Crystal, Space group, System, Functional, Result, experimental value
MoZn4In7Sn4Sb16, P-4, (101) surface, r²SCAN+rVV10, surface formation energy 0.6 J m⁻², -
Mg₂SnIrSbO₈, #5, -, hybrid DFT (HSE06), computed band gap 2.8 eV, -
VF4, C2/c, -, r²SCAN+U+rVV10, rigidity modulus 13 GPa; elastic modulus (E) 34 GPa, -
pyrochlore Nd₂Pt₂O₇, -, -, DFT (r2SCAN), E_form -2.1 eV atom⁻¹, -
Ti₇Ta₂Sn₂C₆As₂, #166, -, DFT (r2SCAN), mass density 7.53 g/cc; decomposition energy (negative if stable) 51 meV atom⁻¹; cohesion energy 6.45 eV atom⁻¹; DOS at the Fermi level 0.31 per eV per atom, -
ZnAlAsS, #160, -, hybrid DFT (HSE06), computed direct band gap 2.27 eV; computed band gap with SOC 2.17 eV, -
MnHfO₄(AsO₄), #11, -, hybrid DFT (HSE06), computed direct band gap 2.94 eV, -
Sr₁₃Nb₄O₂₃, #5, -, DFT (r2SCAN), total magnetic moment per atom 0.0 μ_B/atom, -
Sb₂Te₃, #14, -, r²SCAN+rVV10, bulk modulus B_0 18 GPa, "Sb2Te3 (R-3m): bulk modulus = 30.2 GPa (powder, high-pressure X-ray diffraction)"
Cr3Si-type Mo₃Os(310) surface, -, -, DFT (r2SCAN), electron work function 4.4 eV, -
ZnInGaON₂(310) surface, #9, -, DFT (r2SCAN), surface formation energy 1.4 J m⁻², -
NdInO₃, #161, -, DFT (r2SCAN), E_form -2.7 eV atom⁻¹, -
SiTe₂, #199, H interstitial defect, "r²SCAN+rVV10, against HSE06's band edges", "depth of the donor charge transition level from the CBM 1.16 eV; acceptor charge transition level referenced to the VBM 0.93 eV; depth ΔE of the deepest defect level from the closer of E_c and E_v 0.93 eV; ΔE_form(H_i, q = +1) at the VBM 0.83 eV", -
LiInSn₂Sb₄, #121, -, hybrid DFT (HSE06), computed direct band gap 0.37 eV, -
Se₅S(010) surface, #1, -, r²SCAN+rVV10, surface formation energy 0.2 J m⁻², -
ordered Mg₀.₂₅Cd₀.₂₅Zn₀.₅Se, #121, -, HSEsol, E_form -1.0 eV atom⁻¹, -